{"formula": "tetragonal Zr2MnGe2(100) slab", "sg": "P4/mbm, no. 127", "xc": "DFT-r2SCAN", "WF [eV]": 4.0}
{"formula": "Li2In3GaAs2Te2Se2", "sg": "P-4m2", "xc": "r2SCAN+rVV10", "ρ [g/cm³]": 4.97, "energy relative to competing phases [meV per atom]": 53, "cohesive energy Ec [eV atom⁻¹]": 3.23}
{"formula": "Hg3Cd8MoTe8Se4", "sg": "Cm", "xc": "r2SCAN+rVV10", "ρ [g/cm³]": 6.29, "energy relative to competing phases [meV per atom]": 154, "cohesive energy Ec [eV atom⁻¹]": 2.40}
{"formula": "wurtzite zinc selenide", "sg": "P6_3mc, no. 186", "experimental value": "volume = 22.39 Å³/atom (diffraction)", "xc": "r2SCAN+rVV10", "atomic volume [A^3/atom]": 22}
{"formula": "Pd6P5S7", "sg": "P1", "xc": "DFT-r2SCAN", "formation enthalpy [eV atom⁻¹]": -0.5}
{"formula": "Ni2PtIrO8", "sg": "Cmmm", "xc": "DFT-r2SCAN", "bulk elastic modulus [GPa]": 201}
{"formula": "orthorhombic Ni3GeN", "sg": "Cmcm, no. 63", "xc": "DFT-PBEsol", "theoretical band gap [eV]": 0.0}
{"formula": "hexagonal La3MnSi5", "sg": "P-62m, no. 189", "xc": "DFT-r2SCAN", "formation enthalpy [eV atom⁻¹]": -0.7}